Simulation summary

Al2AsSb in P3m1, No. 156
functional: PET-MAD-S 1.6 (machine-learned potential)
lowest optical phonon at the zone centre (negative if imaginary): 63.51 cm⁻¹

Mo4SSeTe6 in Pm, No. 6, +1% [010] uniaxial strain
functional: MACE-MPA-0+D3(BJ) (machine-learned potential)
volume: 23 Å³/atom

Ni3Zn3GaAs in Amm2, No. 38
functional: DFT (PBEsol)
density: 8.482 g/cm³
mean distance to the nearest neighbour: 2.509 Å
lattice constant a: 4.234 Å
lattice constant b: 5.343 Å
lattice constant c: 8.947 Å
mean distance from the As site to its 12 nearest neighbours: 2.623 Å

FeCoPtNi in Pmmm, -1.6% uniaxial strain along [001]
functional: DFT (PBEsol)
net magnetic moment: 1.4 μB/atom
observed: unstrained FeCoPtNi (alloy, Fm-3m): saturation moment per atom = 1.452 μB (50 K, isothermal magnetization)

BiCoO2S in Pmm2, at 1.5 GPa
functional: rev-vdW-DF2
longest distance from Bi to its first shell of neighbours: 2.869 Å
change in volume: -2.349 %

nevskite (bismuth monoselenide) in P-3m1, No. 164
functional: MACE-MPA-0+D3(BJ) (machine-learned potential)
volume: 29 Å³/atom
observed: BiSe (Fm-3m): volume = 26.87 Å³/atom (diffraction)

NbWMo2Se8 in Pmm2, No. 25, -0.8% (010) biaxial strain
functional: PBE+D3(BJ)
volume: 20 Å³/atom

CuPt-ordered InGaP2 in R3m, +0.5% uniaxial strain along [0001]
functional: PW91
mean electron effective mass: 0.06 m_e
observed: InGaP2 (partially ordered, R3m): electron mass = 0.08 m_e (film, from linear shift of interface free-electron to acceptor line in GaAs/InGaP2 heterostructure, magneto-photoluminescence)

WMoTe4 in P2_1/m, No. 11, +1.5% [100] uniaxial strain
functional: DFT (PBEsol)
density of states within about 0.4 eV of the Fermi level: 0.354 states/eV per atom

LiWRu2 in Fm-3m, No. 225
functional: DFT (PBEsol)
volume: 13 Å³/atom

TiMoAl6 in P4/mmm, No. 123, +2% [001] uniaxial strain
functional: DFT (PBE)
lattice constant a: 3.802 Å
lattice constant c: 8.654 Å
density: 4.058 g/cm³
mean distance to the nearest neighbour: 2.688 Å
shortest distance from Al to its first shell of neighbours: 2.688 Å
longest distance from Al to its first shell of neighbours: 2.889 Å

HgZnSeTe in R3m, No. 160
functional: DFT (PBE)
lattice constant a: 4.404 Å
lattice constant c: 21.46 Å
density: 6.530 g/cm³
mean distance to the nearest neighbour: 2.588 Å
shortest distance from Hg to its first shell of neighbours: 2.721 Å
longest distance from Hg to its first shell of neighbours: 2.845 Å

tetragonal SrHfO3 in I4/mcm
functional: DFT-LDA
calculated smallest direct gap: 3.969 eV
observed: SrHfO3 (Pnma): band gap = 6.1 eV (film, spectroscopic ellipsometry)

SnGeO4 in Immm, No. 71
functional: DFT (PBEsol)
remark: doubtful: it includes the strain energy of another functional's geometry
formation energy: -1.7 eV/atom

Pb2HgTe3 in Imm2
functional: DFT (PBEsol)
calculated band gap: 0.0 eV

NiCu2Li in P4/mmm, No. 123
functional: PET-OMat-S (machine-learned potential)
lowest optical phonon at the zone centre (negative if imaginary): 167.3 cm⁻¹

hexagonal La2O3 in P-3m1, +6.75% shear strain between [1-100] and [11-20]
functional: DFT (PBEsol)
remark: without LO-TO splitting
highest zone-center phonon frequency: 442 cm-1
observed: unstrained La2O3 (P-3m1): highest zone-centre phonon = 408 cm⁻¹ (single crystal, Raman spectroscopy)

YSc4GaN6 in Cm, No. 8, using the YSc4InN6 cell parameters
functional: DFT (r2SCAN)
mean distance to the nearest neighbour: 2.189 Å
mean distance from the Ga site to its 6 nearest neighbours: 2.320 Å

disodium sulfide in P6_3/mmc, No. 194, at p = 4 GPa
functional: DFT-LDA
hole mass (harmonic mean over directions): 0.508 m_e

Ti3MoN2 in Imm2, No. 44, -2% (100) biaxial strain
functional: DFT (r2SCAN)
energy relative to the unstrained cell: 6.746 meV/atom
mean in-plane stress, positive in tension: -4.317 GPa

Si3Ge2Sn in P3m1, No. 156
functional: PET-MAD-S 1.6 (machine-learned potential)
elastic constant C44: 34.67 GPa
Poisson's ratio (Hill average): 0.264
Vickers hardness (empirical estimate): 5.870 GPa
longitudinal speed of sound in a polycrystal: 5.409 km/s
transverse speed of sound in a polycrystal: 3.065 km/s
elastic Debye temperature: 355.3 K

Ga2Sb2PAs3 in Cm
functional: r2SCAN+D3(BJ)
remark: doubtful
density of states within about 0.2 eV of the Fermi level: 0.064 states/eV per atom

KRbCo2O3 in R-3m, No. 166
functional: DFT (PBEsol)
remark: not the ground state
volume: 23 Å³/atom

hcp tungsten
functional: MACE-MPA-0 (machine-learned potential)
lowest optical phonon at the zone centre (negative if imaginary): -50.80 cm⁻¹

SiGe7 in P3m1, No. 156
functional: DFT (PBEsol)
formation energy: 0.0 eV/atom

α-gallium, -2% [010] uniaxial strain
functional: DFT (PBE)
density of states within about 0.2 eV of the Fermi level: 0.236 states/eV per atom
mean Fermi velocity: 7.727 10⁵ m/s

cubic strontium titanium oxide, +1.2% [110] uniaxial strain
functional: DFT (PBEsol)
remark: without LO-TO splitting
highest zone-center phonon frequency: 534 cm-1
observed: unstrained SrTiO3 (cubic perovskite, Pm-3m): highest zone-centre phonon = 546 cm⁻¹ (earlier experimental reports)

L12 TiPt3, using the VPt3 cell parameters
functional: MACE-MPA-0 (machine-learned potential)
bulk modulus: 271 GPa

Ge2BiSbTe5 in P1, No. 1, P1 ordered phase, 33% dissimilar pairs
functional: rVV10
remark: doubtful: it includes the strain energy of another functional's geometry
formation energy: -0.1 eV/atom

lead zirconium oxide in P4mm, No. 99
functional: MACE-MPA-0 (machine-learned potential)
volume: 15 Å³/atom
observed: PbZrO3 (Pbam): volume = 14.27 Å³/atom (100 K, diffraction)

KNaH2 in P4/mmm, No. 123, shear strain of +4.5% between the [110] and [001] directions
functional: DFT (r2SCAN)
energy relative to the unstrained cell: 1.730 meV/atom
shear stress: 0.670 GPa

ZnGeCS in Pmm2, No. 25
functional: DFT (PBEsol)
bulk modulus: 112 GPa